DFT results

With HSE06+D3, we obtain for C20H16Br2 (#2) a theoretical band gap of 4.19 eV.

Calculations on α-nitrogen (#205) (-3.6% strain along the [110] axis, no transverse cell relaxation) with HSE06+D3(BJ) yield a theoretical band gap of 9.30 eV. Experiment gives N2 (Pa-3) an optical gap of 8.5 eV (film, 6 K, VUV absorption).

Calculations on TeAsI (#11) with HSE06+D3 yield a theoretical band gap of 1.31 eV.

Calculations on NaClF (#139) (-1.6% (110) biaxial strain) with DFT-r2SCAN yield a theoretical band gap of 2.39 eV.

With HSE12s, we obtain for wurtzite indium antimonide (+2.4% strain along the [0001] axis, no transverse cell relaxation) a theoretical band gap of 0.20 eV. Measurements on unstrained InSb (zincblende, F-43m) find a band gap of 0.17 eV (300 K).

Calculations on NbSn4S8Se2 (P3m1) (+1.5% shear strain between [11-20] and [0001]) with DFT-HSE06 yield a theoretical band gap of 0.00 eV.

Calculations on ordered Ba0.5Sr0.5Ga (#10) (ordered P-1 structure with 56% unlike-atom pairs) with DFT-PBEsol yield a theoretical band gap of 0.00 eV.

Calculations on Ca2AgCuAs2 (#187) with DFT-PBEsol yield a theoretical band gap of 0.00 eV.

Calculations on Ba2SrCdTe4 (#10) with TASK yield a theoretical band gap of 2.03 eV.

Calculations on MoRh5 (#65) with PBEsol+DMFT yield a theoretical band gap of 0.00 eV.

With DFT-r2SCAN, we obtain for Sn3SbO4F3 (#146) a theoretical band gap of 2.73 eV.

Calculations on FeCoPt (#194) with DFT-PBEsol yield a theoretical band gap of 0.00 eV.

Calculations on Sn2Hg3Se2Te3 (#44) with HSEsol yield a theoretical band gap of 0.00 eV.

With DFT-r2SCAN, we obtain for Mn3Si (Fm-3m) (+0.5% biaxial strain in the (001) plane) a theoretical band gap of 0.00 eV. As measured, unstrained Mn3Si (Fm-3m) has a band gap of 0 eV (metallic, no gap).

With OFR2, we obtain for B19 TiAu (Pmma) a theoretical band gap of 0.00 eV.

With AM05, we obtain for Sc6RuSe2 (#189) a theoretical band gap of 0.00 eV.